DFT results

* rock-salt NaCl (Fm-3m): WC direction-averaged hole mass mh (harmonic mean) 1.290 mₑ
* hexagonal zinc monosulfide, (0001)-plane biaxial strain: +3%, cell clamped out of plane: revPBE+D3(BJ) direction-averaged hole mass mh (harmonic mean) 0.401 mₑ, strain-induced change in total energy 18.55 meV per atom, ⟨σ∥⟩ (tension positive) 4.796 GPa; vs expt.: unstrained ZnS (P63mc): hole mass = 0.49 m_e (in the basal plane, top)
* Sc2GaN3 (No. 139): GLLB-SC direction-averaged hole mass mh (harmonic mean) 0.433 mₑ
* zinc-blende BP (F-43m), at 8 GPa: LDA direction-averaged hole mass mh (harmonic mean) 0.285 mₑ
* hexagonal lanthanum sesquioxide, [0001] axis strained uniaxially by -3.6%: LAK direction-averaged hole mass mh (harmonic mean) 1.851 mₑ, strain-induced change in total energy 6.706 meV per atom, uniaxial stress (+ tensile, − compressive) -3.170 GPa
* rock salt silver monochloride (No. 225), at p = 6 GPa: LDA direction-averaged hole mass mh (harmonic mean) 0.521 mₑ, single-crystal elastic constant C11 152.7 GPa, single-crystal elastic constant C12 72.95 GPa, single-crystal elastic constant C44 0.22 GPa; vs expt.: AgCl (Fm-3m) at ambient pressure: C11 = 60.1 GPa (single crystal, 293 K, ultrasonic), C44 = 6.25 GPa (single crystal, 293 K, ultrasonic); AgCl (NaCl type, Fm-3m) at ambient pressure: C12 = 36.2 GPa (single crystal, 298 K)
* ScInAlN3 (P3m1): LDA (remark: doubtful) direction-averaged hole mass mh (harmonic mean) 0.698 mₑ
* LiPN2 (I-42d), +2% uniaxial strain along [100], other dimensions held: GGA-PBEsol (remark: doubtful) direction-averaged hole mass mh (harmonic mean) 1.220 mₑ
* aluminium nitride, (10-10) in-plane biaxial strain of +0.5%: GLLB-SC direction-averaged hole mass mh (harmonic mean) 0.742 mₑ
* GaBNP (No. 156), (0001) in-plane biaxial strain of -1.5%: r²SCAN direction-averaged hole mass mh (harmonic mean) 0.385 mₑ, strain-induced change in total energy 7.714 meV per atom, ⟨σ∥⟩ (tension positive) -6.988 GPa
* rock salt barium monosulfide: revPBE direction-averaged hole mass mh (harmonic mean) 0.604 mₑ
* half-Heusler titanium nickel stannide, at p = 2.5 GPa: GGA-PBEsol direction-averaged hole mass mh (harmonic mean) 0.912 mₑ
* GaAl3N4 (No. 121): AM05 (remark: doubtful) direction-averaged hole mass mh (harmonic mean) 0.620 mₑ
* wurtzite GaP (P63mc): rSCAN direction-averaged hole mass mh (harmonic mean) 0.275 mₑ; vs expt.: GaP (zincblende, F-43m): hole mass = 0.5 m_e (300 K)
* rhombohedral sodium azide, [0001] axis strained uniaxially by +2%: r²SCAN direction-averaged hole mass mh (harmonic mean) 2.151 mₑ, strain-induced change in total energy 1.696 meV per atom, uniaxial stress (+ tensile, − compressive) 1.849 GPa
* rock-salt MgSe (Fm-3m), -1.5% uniaxial strain along [110]: GGA-PBE direction-averaged hole mass mh (harmonic mean) 0.354 mₑ, strain-induced change in total energy 1.663 meV per atom, uniaxial stress (+ tensile, − compressive) -1.685 GPa
* calcium difluoride (No. 225), (001) in-plane biaxial strain of -1%: GGA-PBEsol direction-averaged hole mass mh (harmonic mean) 1.860 mₑ, strain-induced change in total energy 2.036 meV per atom, ⟨σ∥⟩ (tension positive) -1.913 GPa
* KSnP (P63mc): rSCAN direction-averaged hole mass mh (harmonic mean) 0.453 mₑ
* zinc metasilicate (No. 167): LDA direction-averaged hole mass mh (harmonic mean) 1.627 mₑ
* B8P7N (P3m1): GGA-PBEsol direction-averaged hole mass mh (harmonic mean) 0.368 mₑ, Voigt–Reuss–Hill shear modulus 170.5 GPa, VRH Young's modulus 389.8 GPa, maximum phonon frequency at Γ (simulation cell) 853.6 1/cm, E_mix (ref. BN and BP, both P63mc) 168.0 meV per atom, ν_VRH 0.143
* Al3PSb2 (I-4m2): revPBE+D3(BJ) direction-averaged hole mass mh (harmonic mean) 0.217 mₑ
* AlScIn2N4 (R-3m): GGA-PBEsol direction-averaged hole mass mh (harmonic mean) 0.570 mₑ, Voigt–Reuss–Hill shear modulus 116.9 GPa, VRH Young's modulus 294.3 GPa, single-crystal elastic constant C11 380.5 GPa, single-crystal elastic constant C12 132.5 GPa
* dolomite CaMgC2O6 (R-3), -3% biaxial strain in the (0001) plane, other dimensions held: GGA-PBEsol (remark: doubtful) direction-averaged hole mass mh (harmonic mean) 3.516 mₑ
* Ga2AlP3 (No. 156): PBE+D3 direction-averaged hole mass mh (harmonic mean) 0.238 mₑ